Q: What does MACE-MPA-0 (machine-learned potential) give for Mo2CuRh (I4/mmm)?
A: The softest optical mode frequency at q = 0 (negative if unstable) is 113.9 1/cm.

Q: What does LDA give for Co2N (dicobalt nitride) (Pnnm) (+2.4% equibiaxial strain in (001), other strain components zero)?
A: The density of states within about 0.2 eV of the Fermi energy is 0.896 states/eV per atom, the elastic strain energy is 18.68 meV/atom and the mean in-plane stress σ∥ (positive = tensile) is 14.16 GPa.

Task: estimate the HSE06+D3(BJ) result for SiTe2 (silicon ditelluride) (Ibam) (at p = 6 GPa).
Answer: calculated band gap 0.00 eV

Task: estimate the HSE06 result for Ba2IrZnO6 (Fm-3m) (at 12 GPa) (remark: not the ground state).
Answer: softest optical mode frequency at q = 0 (negative if unstable) 133.5 1/cm

Task: estimate the PBEsol result for Nb2Mn3Sn (R-3m).
Answer: softest optical mode frequency at q = 0 (negative if unstable) 83.21 1/cm

Q: What does r²SCAN give for Na2TiCrSe4 (P2/m)?
A: The net magnetic moment μ is 0.50 Bohr magnetons per atom.

Task: estimate the r2SCAN+D4 result for α-calcium fluoride (+2% [110] uniaxial strain, lateral dimensions fixed).
Answer: elastic strain energy 2.361 meV/atom and tension-positive uniaxial stress 2.781 GPa

Q: What does HSE06 give for In3GaN4 (P3m1)?
A: The calculated lowest direct band-gap energy E_dir is 0.995 eV.

Task: estimate the HSEsol result for TiTa2Ru3 (P4/mmm).
Answer: calculated band gap 0.00 eV

Task: estimate the DD-r2SCANH result for Cs3Rb3ZnHg2Te3 (Imm2).
Answer: calculated band gap 2.98 eV

Q: What does TM give for PtTeO4 (I-4)?
A: The effective mass of electrons is 0.63 m_e.

Task: estimate the PBEsol result for CaSO4 (I41/amd) (remark: without LO-TO splitting).
Answer: highest Γ-point phonon frequency 1103 1/cm
In the lab, CaSO4 (Cmcm) shows a highest zone-centre phonon of 1160 cm⁻¹ (Raman).

Task: estimate the PBEsol result for KLiO (P4/nmm).
Answer: mean atomic volume 12.8 Å^3/atom

Task: estimate the vdW-DF result for IrCoSi2 (Pmn21).
Answer: density of states within about 0.2 eV of the Fermi energy 0.397 states/eV per atom

Task: estimate the PBEsol result for MgCd2ZnS4 (P-42m).
Answer: mean atomic volume 22.7 Å^3/atom

Task: estimate the PBEsol result for Y3ZrO (Pm-3m).
Answer: density of states within about 0.2 eV of the Fermi energy 1.168 states/eV per atom, arithmetic mean of the Voigt and Reuss shear moduli 39.03 GPa, VRH Young's modulus 100.8 GPa, elastic stiffness coefficient c11 109.3 GPa, elastic stiffness coefficient c12 66.49 GPa and elastic stiffness coefficient c44 58.35 GPa

Task: estimate the HSE06@PBE result for SiO2 (silicon dioxide) (Cc).
Answer: calculated band gap 7.42 eV
As measured, SiO2 (amorphous, fused silica) has a band gap of 9.0 eV (298 K).

Q: What does r²SCAN give for rocksalt zirconium monocarbide ((110)-plane biaxial strain: +1.5%)?
A: The mean atomic volume is 13.4 Å^3/atom.
In experiments on unstrained ZrC (Fm-3m), the volume is 12.98 Å³/atom (298 K, diffraction).

Q: What does optPBE-vdW give for Zr3SeS5 (R3)?
A: The mean atomic volume is 24.1 Å^3/atom.

Q: What does PBEsol give for MgHfIrTl (F-43m)?
A: The mean atomic volume is 17.8 Å^3/atom.

Task: estimate the MACE-MPA-0 (machine-learned potential) result for Sr2Li2CoO2S2 (I4/mmm) (remark: doubtful: it relaxed to a cell whose proportions differ from the given one's by over 8%).
Answer: mean atomic volume 16.1 Å^3/atom

Q: What does r²SCAN give for SrCaMn4P4 (Cmmm) (remark: doubtful: it relaxed to a cell whose proportions differ from the given one's by over 8%)?
A: The compression modulus is 86 GPa.

Q: What does rigid-ion Morse (force field) give for MgZnO2 (R3m) ((0001)-plane biaxial strain: -1%)?
A: The elastic strain energy is 1.763 meV/atom and the mean in-plane stress σ∥ (positive = tensile) is -2.404 GPa.

Task: estimate the PBEsol result for Sc6ZnHg2Al3 (Cmmm).
Answer: formation enthalpy -0.47 eV atom⁻¹

Q: What does PBEsol give for Nb4CoIr3 (I4/mmm)?
A: The compression modulus is 267 GPa.

Q: What does PBEsol give for AcHgO6I (P312) (+3% biaxial strain in the (10-10) plane, other dimensions held)?
A: The calculated lowest direct band-gap energy E_dir is 1.296 eV.

Q: What does HSE06 give for HfAg2Au (I4/mmm)?
A: The softest optical mode frequency at q = 0 (negative if unstable) is 96.56 1/cm.

Task: estimate the SG4 result for Al3B3As4Sb2 (P3m1) ((0001)-plane biaxial strain: +1.5%) (remark: without LO-TO splitting).
Answer: highest Γ-point phonon frequency 609 1/cm

Task: estimate the PET-OMAD-S (machine-learned potential) result for Ba2IrCu (R3m) ((0001)-plane biaxial strain: -0.75%).
Answer: mean atomic volume 34.2 Å^3/atom

Task: estimate the CHGNet 0.3.0 (machine-learned potential) result for YNbO4 (yttrium niobate) (P2/c) (-1.2% [100] uniaxial strain) (remark: without LO-TO splitting).
Answer: highest Γ-point phonon frequency 735 1/cm
Experimentally, unstrained YNbO4 (M fergusonite (monoclinic), C2/c) has a highest zone-centre phonon of 815 cm⁻¹ (powder, Raman-active modes only, Raman spectroscopy).

Task: estimate the r2SCAN-L result for Hf2Se3Te (Cm) (at 4 GPa).
Answer: density of states within about 0.2 eV of the Fermi energy 0.068 states/eV per atom

Task: estimate the BEEF-vdW result for BaScGeF (P4/nmm) (+2% equibiaxial strain in (110), other strain components zero).
Answer: elastic strain energy 4.953 meV/atom and mean in-plane stress σ∥ (positive = tensile) 1.616 GPa